- cubic Rh3Pb7 in Im-3m: a learned potential, Reuss's bound at 300 K, on a structure that the potential relaxed and DFT didn't Reuss bulk modulus at 300 K from a machine-learning interatomic potential 85.5 GPa
- triclinic Li5NdB16O28 in P1: a learned potential, Reuss's bound at 300 K, on a structure that the potential relaxed and DFT didn't Reuss bulk modulus at 300 K from a machine-learning interatomic potential 51.1 GPa
- La3MgO in Pm-3m: PET-OMat, Reuss's bound at 300 K, on a structure that the potential relaxed and DFT didn't Reuss bulk modulus at 300 K from a machine-learning interatomic potential 52.1 GPa
- chromium aluminum carbide MAX phase in P6_3/mmc: a learned potential, Reuss's bound at 300 K, on a structure that the potential relaxed and DFT didn't Reuss bulk modulus at 300 K from a machine-learning interatomic potential 168.9 GPa [experiment: bulk modulus = 138 GPa (polycrystal, ultrasonic speeds of sound)]
- LiNi2CrO4 in Cmmm: a learned potential, Reuss's bound at 300 K, on a structure that the potential relaxed and DFT didn't Reuss bulk modulus at 300 K from a machine-learning interatomic potential 171 GPa
- trigonal Li3HgTl2 in P-3m1: a learned potential, Reuss's bound at 300 K, on a structure that the potential relaxed and DFT didn't Reuss bulk modulus at 300 K from a machine-learning interatomic potential 30.7 GPa
- Hf4Zr4N in P-3m1: PET-OMAD, Reuss's bound at 300 K (on a structure that the potential relaxed and DFT didn't) Reuss bulk modulus at 300 K from a machine-learning interatomic potential 103 GPa
- cubic Nd4N3H in Pm-3m: a learned potential, Reuss's bound at 300 K, on a structure that the potential relaxed and DFT didn't Reuss bulk modulus at 300 K from a machine-learning interatomic potential 120.8 GPa
- WSiSb in C2/m: PET-OMAD, Reuss's bound at 300 K (on a structure that the potential relaxed and DFT didn't) Reuss bulk modulus at 300 K from a machine-learning interatomic potential 131 GPa
- cubic Hf2NbZn in Fm-3m: a learned potential, Reuss's bound at 300 K, on a structure that the potential relaxed and DFT didn't Reuss bulk modulus at 300 K from a machine-learning interatomic potential 119 GPa
- LaY2Tc in Pnma: a learned potential, Reuss's bound at 300 K, on a structure that the potential relaxed and DFT didn't Reuss bulk modulus at 300 K from a machine-learning interatomic potential 58 GPa
- hexagonal Na2Mo3As3 in P-6m2: a learned potential, Reuss's bound at 300 K, on a structure that the potential relaxed and DFT didn't Reuss bulk modulus at 300 K from a machine-learning interatomic potential 32.7 GPa
- YRu2Si2 in I4/mmm: a learned potential, Reuss's bound at 300 K, on a structure that the potential relaxed and DFT didn't Reuss bulk modulus at 300 K from a machine-learning interatomic potential 157.4 GPa
- cubic BaPd4Sb12 in Im-3: a learned potential, Reuss's bound at 300 K, on a structure that the potential relaxed and DFT didn't Reuss bulk modulus at 300 K from a machine-learning interatomic potential 78.3 GPa
- orthorhombic Tb2RhSi3 in Fmmm: a learned potential, Reuss's bound at 300 K, on a structure that the potential relaxed and DFT didn't Reuss bulk modulus at 300 K from a machine-learning interatomic potential 108.6 GPa
- orthorhombic ScGa2 in Imma: a learned potential, Reuss's bound at 300 K, on a structure that the potential relaxed and DFT didn't Reuss bulk modulus at 300 K from a machine-learning interatomic potential 78.8 GPa
- hexagonal Nd3Eu3B5O15 in P6_3mc: a learned potential, Reuss's bound at 300 K, on a structure that the potential relaxed and DFT didn't Reuss bulk modulus at 300 K from a machine-learning interatomic potential 96 GPa
- hexagonal Nb3Te4 in P6_3/m: a learned potential, Reuss's bound at 300 K, on a structure that the potential relaxed and DFT didn't Reuss bulk modulus at 300 K from a machine-learning interatomic potential 65.2 GPa [experiment: bulk modulus = 70 GPa (synchrotron powder X-ray diffraction in a diamond anvil cell)]
- tetragonal NiAlSi2P4 in I-42m: a learned potential, Reuss's bound at 300 K, on a structure that the potential relaxed and DFT didn't Reuss bulk modulus at 300 K from a machine-learning interatomic potential 103.7 GPa
- LiLuPd2 in Fm-3m: a learned potential, Reuss's bound at 300 K, on a structure that the potential relaxed and DFT didn't Reuss bulk modulus at 300 K from a machine-learning interatomic potential 88.2 GPa
- orthorhombic ScAuBe in Pnma: a learned potential, Reuss's bound at 300 K, on a structure that the potential relaxed and DFT didn't Reuss bulk modulus at 300 K from a machine-learning interatomic potential 116 GPa
- cubic Ba4Hg3 in I-43d: a learned potential, Reuss's bound at 300 K, on a structure that the potential relaxed and DFT didn't Reuss bulk modulus at 300 K from a machine-learning interatomic potential 18.9 GPa
- rock-salt scandium arsenide: a learned potential, Reuss's bound at 300 K, on a structure that the potential relaxed and DFT didn't Reuss bulk modulus at 300 K from a machine-learning interatomic potential 93.3 GPa
- orthorhombic La2Ir3Ge4 in Cmcm: a learned potential, Reuss's bound at 300 K, on a structure that the potential relaxed and DFT didn't Reuss bulk modulus at 300 K from a machine-learning interatomic potential 138.6 GPa